DFT results

DFT-PBE gives Al2Ga3N6Sc [Cm] (-0.75% uniaxial strain parallel to [100]) an atomic volume of 11.8 Å³/atom.
DFT-PBEsol predicts that ordered AlP0.25As0.5Sb0.25 [Pmm2] (+0.8% uniaxial strain parallel to [100]) has an atomic volume of 23.8 Å³/atom.
Experiment gives CdGeLi2O4 (Pmn21) a volume of 11.65 Å³/atom (diffraction). PBE+D3(BJ) gives CdGeLi2O4 [C2/m] an atomic volume of 10.4 Å³/atom.
AM05 predicts that BaSrZr2O6 [Pmm2] has an atomic volume of 14.5 Å³/atom.
DFT-r2SCAN gives AlInO4Zn [Imma] (-1.5% uniaxial strain parallel to [010]) an atomic volume of 11.0 Å³/atom.
PET-OMAD-S (machine-learned potential) gives BiNiO3 [R3c] (-0.5% biaxial strain in the (0001) plane) an atomic volume of 11.1 Å³/atom.
rev-vdW-DF2 predicts that As4Cl4P2Sr3 [P3m1] has an atomic volume of 25.4 Å³/atom.
PET-OMat-S (machine-learned potential) gives Cr2OSe [R-3m] (remark: not the ground state) an atomic volume of 15.3 Å³/atom.